[PBEsol+D3(BJ)] WMoS4 (space group P-6m2): E_form = -1.07 eV per atom
[PBEsol+D3(BJ)] Cd₂AsI (space group P3m1, trigonal): E_form = -0.23 eV per atom
[SevenNet-l3i5+D3(BJ) (machine-learned potential)] Pb₃ZrTi₂O₉ (space group Cmmm, orthorhombic): E_form = -2.37 eV per atom
[GGA-PBEsol] Ti₄C₃N (space group R3̄m, rhombohedral): E_form = -1.21 eV per atom
[GGA-PBE] VTaO2Se2 (space group Cmmm) (remark: doubtful: it includes the strain energy of another functional's geometry): E_form = -1.48 eV per atom
[GGA-PBE] Li2Sn5 (space group P4/mbm) (remark: doubtful: it includes the strain energy of another functional's geometry): E_form = -0.19 eV per atom
[GGA-PBE] MgCd₂ZnO₄ (space group P3m1, trigonal): E_form = -1.46 eV per atom
[LDA] In₃P₂Sb (space group P3m1, trigonal): E_form = -0.12 eV per atom
[GGA-PBEsol] Ir₂PtNiSi₄ (space group Pm, monoclinic): E_form = -0.73 eV per atom
[r²SCAN] Ga₃AlO₆ (space group Cm, monoclinic) (remark: doubtful: it includes the strain energy of another functional's geometry): E_form = -2.41 eV per atom
[RPBE] scheelite-type rubidium pertechnetate (remark: doubtful: it includes the strain energy of another functional's geometry): E_form = -1.67 eV per atom
[PET-OMAD-S (machine-learned potential)] antifluorite disodium sulfide: E_form = -1.07 eV per atom; vs lab value: formation enthalpy -365 kJ/mol (298 K, thermochemical tables)
[rev-vdW-DF2] TaWTe₄ (space group P6̄m2, hexagonal): E_form = -0.17 eV per atom
[BLYP] θ-tantalum(III) nitride (remark: doubtful: it includes the strain energy of another functional's geometry): E_form = -1.02 eV per atom; vs lab value: TaN (B35 type, P6/mmm): formation enthalpy -59 kcal/mol, or -1.28 eV/atom (298 K)
[LDA] thallium thiogallate (TlGaS₂) (space group P3m1, trigonal) (remark: doubtful: it includes the strain energy of another functional's geometry): E_form = -0.43 eV per atom
[LDA] GePN₃ (space group Amm2, orthorhombic): E_form = -0.53 eV per atom